{"compound": "MgZn6O7", "space_group": "Imm2", "method": "PBE+D3(BJ)", "compression modulus [GPa]": 146}
{"compound": "gallium arsenide", "system": "with the lattice vectors of GaP", "method": "PBE+D3(BJ)", "compression modulus [GPa]": 115, "observed": "unstrained GaAs (F-43m): bulk modulus = 75.4 GPa (298 K, adiabatic)"}
{"compound": "cubic LaIn3", "space_group": "Pm-3m", "method": "DFT (PBE)", "compression modulus [GPa]": 50}
{"compound": "trigonal Al2AsSb", "space_group": "P3m1", "method": "DFT (PBEsol)", "compression modulus [GPa]": 61}
{"compound": "AuAgPd2In2", "space_group": "P-6m2", "method": "PET-OMat-S (machine-learned potential)", "compression modulus [GPa]": 102}
{"compound": "KBiHf2O6", "space_group": "P4/mmm", "method": "r2SCAN meta-GGA", "compression modulus [GPa]": 180}
{"compound": "trigonal GaAl2Sb3", "space_group": "P3m1", "method": "DFT (PBEsol)", "compression modulus [GPa]": 53}
{"compound": "monoclinic SnSi11", "space_group": "C2", "method": "GFN1-xTB (tight binding)", "compression modulus [GPa]": 85}
{"compound": "hexagonal CoIn2TiO6", "space_group": "P-6m2", "method": "PET-OMat-S (machine-learned potential)", "compression modulus [GPa]": 144}
{"compound": "monoclinic TaNbO4", "space_group": "P21/c", "method": "MACE-MPA-0 (machine-learned potential)", "compression modulus [GPa]": 232}
{"compound": "trigonal TaW2Mo3N6", "space_group": "P3m1", "method": "PET-OMAD-S (machine-learned potential)", "compression modulus [GPa]": 254}
{"compound": "Hg3S2Se", "space_group": "Imm2", "method": "r²SCAN+D3(BJ)", "compression modulus [GPa]": 58}
{"compound": "tetragonal Ba2ZrTaO6", "space_group": "P4/mmm", "method": "MACE-MPA-0 (machine-learned potential)", "compression modulus [GPa]": 152}
{"compound": "monoclinic In4Al2As3Sb3", "space_group": "Cm", "method": "PET-OMat-S (machine-learned potential)", "compression modulus [GPa]": 45}
{"compound": "rhombohedral Zn5In", "space_group": "R32", "method": "PET-OMAD-S (machine-learned potential)", "compression modulus [GPa]": 66}
{"compound": "open-framework silicon (Si24)", "space_group": "Cmcm", "method": "GFN1-xTB (tight binding)", "compression modulus [GPa]": 72, "observed": "bulk modulus = 91 GPa (powder, synchrotron X-ray diffraction in a diamond anvil cell)"}
{"compound": "cubic Na2TaNbO6", "space_group": "Fm-3m", "method": "DFT (PBE)", "compression modulus [GPa]": 188}
{"compound": "monoclinic In4P3As", "space_group": "Pm", "method": "PET-MAD-S 1.6+D3(BJ) (machine-learned potential)", "compression modulus [GPa]": 65}
{"compound": "rhombohedral GdYPt2Sn2", "space_group": "R3m", "method": "PET-OMat-S (machine-learned potential)", "compression modulus [GPa]": 87}
{"compound": "rhombohedral Mg4ZnO5", "space_group": "R-3m", "method": "SevenNet-l3i5 (machine-learned potential)", "compression modulus [GPa]": 145}
{"compound": "Mg3BiH3", "space_group": "Pm-3m", "method": "PET-MAD-S 1.6 (machine-learned potential)", "compression modulus [GPa]": 40}
{"compound": "trigonal CsAu3PCl", "space_group": "P3m1", "method": "PET-MAD-S 1.6+D3(BJ) (machine-learned potential)", "remark": "doubtful: it relaxed to a cell whose proportions differ from the given one's by over 8%", "compression modulus [GPa]": 23}
{"compound": "Re2MoO9", "space_group": "P4/mmm", "method": "PET-OMat-S (machine-learned potential)", "compression modulus [GPa]": 223}
{"compound": "inverse perovskite Ba3PbO", "space_group": "Pm-3m", "method": "MACE-MPA-0 (machine-learned potential)", "compression modulus [GPa]": 35}